Q: What does r2SCAN give for CaLaSiPS6 in R3, #146?
A: The formation energy is -1.4 eV per atom.

Task: estimate the r2SCAN result for Zn3CoSe4 in P-4m2, #115.
Answer: atomic volume 22 Å^3/atom

Task: estimate the r2SCAN result for Hf3CuC2 in P6_3/mmc, #194.
Answer: atomic volume 14 Å^3/atom

Q: What does r2SCAN give for the (2 1 0) face of Zr5Pt2In4 in Pnma, #62?
A: The WF is 4.0 eV.

Q: What does r2SCAN+rVV10 give for the (010) surface of Zn2SnGeN4 in Pmn21?
A: The surface energy σ is 1.3 J m⁻².

Task: estimate the HSE06 result for Rb6SbTe5O11F7 in P-1, #2.
Answer: calculated lowest direct bandgap 4.92 eV and calculated energy gap including spin-orbit interaction 4.88 eV

Task: estimate the LDA result for Ni16GaSi31 in I-43m.
Answer: ρ 5.09 g/cc, energy relative to the most stable decomposition products -3 meV/atom and D(EF) 0.28 per eV per atom

Task: estimate the r2SCAN+rVV10 result for AcSi2 in P6/mmm, #191.
Answer: average surface energy of the equilibrium crystal shape 0.85 J m⁻², percentage area of the main crystallographic form in the equilibrium habit 44 %, Wulff shape flatness 1, elongation ratio of the Wulff shape 1.2, sphericity (Wulff construction) 0.95 and E_f of a 5 nm nanoparticle -0.440 eV per atom

Task: estimate the r2SCAN result for Ba2PdSi in P21/m.
Answer: ρ 5.35 g/cc, energy relative to the most stable decomposition products 29 meV/atom, cohesive energy of the solid 3.81 eV per atom and D(EF) 0.30 per eV per atom

Q: What does HSE06 give for RbSr2GdSn12O16 in P3?
A: The calculated band gap Eg is 2.5 eV.

Q: What does r2SCAN give for Zr6Ge2Si9P in P-1, #2?
A: The formation energy is -0.7 eV per atom.

Measurements on Cu2MgSiSe4 (Pmn21) find a volume of 21.98 Å³/atom (293 K, diffraction).
Q: What does HSE06 give for Cu2MgSiSe4 in Pmn21?
A: The atomic volume is 22 Å^3/atom.

Q: What does r2SCAN give for CdCl2-type NiI2 in R-3m?
A: The atomic volume is 31 Å^3/atom.

Q: What does r2SCAN give for Li4Ir7As6 in Im-3m?
A: The B0 is 171 GPa.

Task: estimate the r2SCAN result for the (11-20) surface of KCo2Al9 in P6/mmm (no spin).
Answer: surface energy σ 1.4 J m⁻²

Task: estimate the r2SCAN+rVV10 result for a neutral S vacancy in SrPb2S3 in Immm, #71 (S-rich limit).
Answer: formation energy 3.2 eV

Q: What does r2SCAN give for Li4Zr4O3 in R-3m?
A: The calculated band gap Eg is 0.0 eV.

Task: estimate the vdW-DF3-opt2 result for BaSbTe2F in P4/nmm, #129.
Answer: magnetic moment per atom 0.0 Bohr magnetons per atom

Task: estimate the r2SCAN result for PtCdZn2 in I4/mmm, #139.
Answer: formation energy -0.3 eV per atom

Task: estimate the r2SCAN result for Sr10Ce2Cu3O6N6 in Immm, #71.
Answer: ρ 5.43 g/cc, energy relative to the most stable decomposition products 49 meV/atom, cohesive energy of the solid 4.90 eV per atom and D(EF) 0.22 per eV per atom

Task: estimate the PBEsol result for LaPd3Si in P4mm.
Answer: B0 131 GPa

Q: What does r2SCAN give for KSm3Cu8Si8 in P4/mmm, #123?
A: The B0 is 107 GPa.

Task: estimate the the study of doping limits (r2SCAN, against HSE06's band edges) result for Cu3TaS4 in I-42m.
Answer: EF − EV at the p-type doping limit 0.36 eV and n-type doping limit below the CBM 0.03 eV

Q: What does r2SCAN give for the (1 1 4) face of Pt5Cu3P2 in I4/mmm, #139?
A: The surface energy σ is 1.2 J m⁻².

Task: estimate the DD-RSH-CAM with spin-orbit coupling result for CsKAgSeBr in Cmc2_1, #36.
Answer: calculated band gap Eg 2.5 eV

Q: What does r2SCAN give for Ta2S3 in P6_3/mmc, #194?
A: The magnetic moment per atom is 0.0 Bohr magnetons per atom.

Q: What does HSE06 give for La6PtBr10 in P-1, #2?
A: The calculated band gap Eg is 0.7 eV.

Task: estimate the r2SCAN+rVV10 result for CdBe3Se4 in I-42m, #121.
Answer: atomic volume 20 Å^3/atom

Q: What does LDA give for ZrNi4Sb2 in P4_2/mnm, #136?
A: The magnetic moment per atom is 0.0 Bohr magnetons per atom.

Q: What does r2SCAN (on a learned potential's structures, which DFT didn't relax again where its forces were small, with any size correction from that potential's own relaxations) give for B-type Gd2O3?
A: The copper interstitial migration energy along the most favorable pathway is 0.31 eV.

Task: estimate the HSE06 result for BaCaSiO4 in P3m1, #156.
Answer: calculated band gap Eg 6.0 eV

Q: What does r2SCAN give for Hf3Ti6Sn2C6Sb4 in P-31m?
A: The atomic volume is 17 Å^3/atom.